Calculated properties

InAl4P4As (R3m); optB86b-vdW; calculated Eg^dir 1.961 eV
monoclinic SrCdIn (C2/m, no. 12); vdW-DF-cx; average volume per atom 28.5 Å3/atom
Ruddlesden-Popper Ba₂ZrO₄, -4.5% biaxial strain in the (001) plane; r2SCAN; lowest q = 0 optical phonon frequency ν_opt (minus sign if imaginary) 96.10 1/cm; ⟨ε∞⟩ 4.200; mean long-wavelength refractive index 2.049; birefringence (ne − no) -0.011
hcp Ru (P63/mmc), -1.5% uniaxial strain along [11-20]; GFN1-xTB (tight binding); average volume per atom 13.9 Å3/atom; vs lab value: unstrained Ru (P63/mmc): volume = 13.55 Å³/atom (diffraction)
Pd2InAl (P4/mmm); SevenNet-l3i5 (machine-learned potential); bulk modulus B 110 GPa
rhombohedral ScAuS₂ (R-3m, no. 166); PET-MAD-S 1.6 (machine-learned potential); heat of formation -1.44 eV/atom
monoclinic ZrVS₄ (P2/m, no. 10); HSE06+D3(BJ); maximum site-projected spin moment 1.071 μB
trigonal ordered Mg₀.₂₅Hg₀.₃₇₅Zn₀.₃₇₅Se (P3m1, no. 156); PET-OMAD-S+D3(BJ) (machine-learned potential); heat of formation -0.54 eV/atom